Computed values

At the LDA level, an ultrathin sheet of SbScSe$_{2}$Te (untwisted bilayer, Te over deeper-lying Se) shows a theoretical E$_{g}$ of 0.00 eV.

At the PBE level, CNNbZr [P4/mmm, tetragonal] (m/n superlattice, m = 3, n = 3) shows a mean atomic volume of 11.8 Å³ per atom.

According to SevenNet-0 (machine-learned potential), AsIn$_{4}$PSb$_{2}$ [Pc, monoclinic] (m/n superlattice, m = 2, n = 2) has a shear modulus (VRH average) of 12.03 GPa, a modulus of elasticity (Hill average) of 32.67 GPa, a Poisson's ratio (Hill) of 0.358, a hardness (Vickers, empirical estimate) of 1.816 GPa, a polycrystalline longitudinal elastic wave velocity v$_{l}$ of 3.228 km/s and a polycrystalline transverse sound velocity of 1.518 km/s.

According to r2SCAN+rVV10, a sheet of BiSbSeTe2 (two layers, turned 180°, Te over Sb) (remark: doubtful) has an ionization potential (IP) of 5.11 eV.

At the LDA level, an ultrathin sheet of Se$_{2}$Sn (two stacked monolayers, same orientation, selenium above deeper-lying selenium) shows an ionization potential (IP) of 6.08 eV.

According to SevenNet-0 (machine-learned potential), Fe2Co2N [P4/mmm] has a mean atomic volume of 10.3 Å³ per atom.

According to PBE, Ge$_{4}$NbSi$_{4}$VW$_{2}$ [Pmma, orthorhombic] (m/n superlattice, m = 2, n = 2) has a crystal density of 8.644 g/cm³, an average nearest-neighbour interatomic distance of 2.635 Å, an a-axis length of 8.138 Å, a lattice parameter b of 4.653 Å, a c-axis lattice parameter of 9.278 Å and an average distance between V and its 10 nearest neighbours of 2.666 Å.

According to PBEsol, AlPSZn [R3m, rhombohedral] has a mean atomic volume of 19.8 Å³ per atom.

According to r2SCAN+D3(BJ), S$_{4}$SnZr [C2/m, monoclinic] has a heat of formation of -1.16 eV per atom.

According to PBEsol, ordered Si$_{0.5}$Ge$_{0.5}$C$_{3}$ [P$\bar{4}$m2, tetragonal] (m/n superlattice, m = 2, n = 2) has a mean atomic volume of 8.4 Å³ per atom.

At the LDA level, cubic perovskite BaO$_{3}$Ti shows a mean atomic volume of 12.4 Å³ per atom. In experiments on it, the volume is 12.86 Å³/atom (diffraction).

According to LDA, Sn2Pb2SSe3 [Pm] (2 + 2 superlattice) has a hole conductivity effective mass (directional harmonic mean) of 0.188 mₑ.

At the HSE06@PBE level, an ultrathin sheet of Bi$_{2}$S$_{3}$ (parallel-stacked bilayer, S on top of S) shows a theoretical E$_{g}$ of 1.56 eV.

At the WC level, V2CAs [P63/mmc] shows a theoretical E$_{g}$ of 0.00 eV. In the lab, V2CAs (P63/mmc) shows a band gap of 0 eV (MAX phase, a metal, no gap).

According to PBE, AsNb$_{2}$P$_{3}$Ta$_{2}$ [Cm, monoclinic] (m/n superlattice, m = 1, n = 1) has a heat of formation of -0.89 eV per atom.

According to PBE, Bi2ScFeO6 [R3] (2 + 2 superlattice) has a crystal density of 7.496 g/cm³, an average nearest-neighbour interatomic distance of 2.071 Å, an a-axis length of 5.718 Å, a c-axis lattice parameter of 28.86 Å, an average distance between Fe and its 6 nearest neighbours of 2.102 Å and an average distance between Sc and its 6 nearest neighbours of 2.131 Å.

According to PBE, AgCuS$_{4}$Ta$_{2}$ [P3m1, trigonal] (m/n superlattice, m = 2, n = 2) has a DOS near E$_{F}$ (about ±0.4 eV) of 0.118 states/eV per atom.

At the PET-OMat-S (machine-learned potential) level, Ni2PtRuSi4 [#6] (2:2 superlattice) shows a heat of formation of -0.54 eV per atom.

At the r2SCAN level, an ultrathin sheet of PtS$_{2}$ shows an ionization potential (IP) of 6.67 eV.

At the LDA level, a sheet of C (two layers, parallel, C over C) (remark: doubtful) shows a workfunction of 4.48 eV.

According to RPBE, AuBaBi [P6$_{3}$/mmc, hexagonal] has a mean atomic volume of 35.1 Å³ per atom. When AuBaBi (P63/mmc) is measured, the volume is 31.84 Å³/atom (diffraction).

At the PBE level, CuPd [P4/mmm, tetragonal] (m/n superlattice, m = 3, n = 3) shows a theoretical E$_{g}$ of 0.00 eV. Experiment gives CuPd (Pm-3m) a band gap of 0 eV (metallic, no gap).

According to PBE, Al$_{2}$N$_{4}$ScY [Cm, monoclinic] has an electron effective mass of 0.38 mₑ.

According to PBE+D3(BJ), Mo4S2Se5Te [P3m1] has a theoretical E$_{g}$ of 0.18 eV.